Computed values

HSE06 gives BaSrH3Cl (space group P3m1, no. 156) a theoretical band gap of 2.9 eV. PBE gives CoMnO3 (space group R-3) a theoretical band gap of 0.0 eV. PBE gives the rubidium nickel sulfide Rb2Ni3S4 (space group P63/mmc, no. 194) a theoretical band gap of 0.8 eV. HSE06 gives the lithium calcium aluminum fluoride LiCaAlF6 (space group P312, no. 149) a theoretical band gap of 10.1 eV. In experiments on LiCaAlF6 (P-31c), the band gap is 12.65 eV (single crystal, synchrotron VUV reflection and luminescence excitation spectra). GW (G0W0@HSE06) predicts that the cesium calcium antimonide CsCaSb (space group P4/nmm, no. 129) (start: HSE06) has a theoretical band gap of 2.9 eV. GW (G0W0@r²SCAN) predicts that Ac2TiSeS4 (space group P21, no. 4) (start: r²SCAN) has a theoretical band gap of 1.1 eV. HSE06 predicts that the bismuth aluminum iodide BiAl2I7 (space group P21/m, no. 11) has a theoretical band gap of 1.4 eV. r2SCAN predicts that Ca2Co3Ge4Si (space group Ibam) has a theoretical band gap of 0.0 eV. r²SCAN+rVV10 gives the potassium cadmium arsenide KCdAs (space group P4/nmm, no. 129) a theoretical band gap of 0.7 eV. r²SCAN+U gives Re2SiO6 (space group P-31m, no. 162) a theoretical band gap of 0.7 eV. r2SCAN gives V2O5 (space group C2/m) a theoretical band gap of 2.2 eV. Experiment gives V2O5 (Pmmn) an optical gap of 2.31 eV (powder, diffuse reflectance). HSE06 predicts that TlAu3S2 (space group P-3m1) has a theoretical band gap of 1.7 eV. HSE06 gives B6O (space group R-3m, no. 166) a theoretical band gap of 2.8 eV. PBE0 gives β2-Na2ThF6 a theoretical band gap of 9.8 eV. r²SCAN0 gives Cs3LuCl6 (space group Fm-3m) a theoretical band gap of 7.2 eV. HSE06 gives the calcium molybdenum nitride CaMoN2 (space group P63mc, no. 186) a theoretical band gap of 0.4 eV. HSE06 gives the thallium gallium selenide TlGaSe2 (space group I-4m2, no. 119) a theoretical band gap of 1.4 eV. As measured, TlGaSe2 (monoclinic, C2/c) has a band gap of 1.95 eV (indirect). HSE06 gives CsCdSbTe3 (space group Cmcm, no. 63) a theoretical band gap of 0.7 eV. r2SCAN predicts that the lithium manganese oxide Li5Mn3O8 (space group P1, no. 1) has a theoretical band gap of 0.7 eV. HSE06 predicts that PtBrCl (space group Pmn21, no. 31) has a theoretical band gap of 2.2 eV. PBE predicts that Rh3Pt2In6 (space group P4/mmm) has a theoretical band gap of 0.0 eV. HSE06 gives the sodium lutetium selenide NaLuSe2 (space group P63/mmc, no. 194) a theoretical band gap of 2.6 eV. r2SCAN gives SrAgTeF (space group P4/nmm) a theoretical band gap of 1.9 eV. DD-r²SCANH with spin-orbit coupling gives the indium aluminum phosphide InAlP2 (space group Pna21, no. 33) a theoretical band gap of 2.7 eV. Experiment gives Al0.5In0.5P (alloy, F-43m) a smallest direct gap of 2.61 eV (film, 6e+17 carriers per cm³, p-type cladding layer in laser structure, photoreflectance).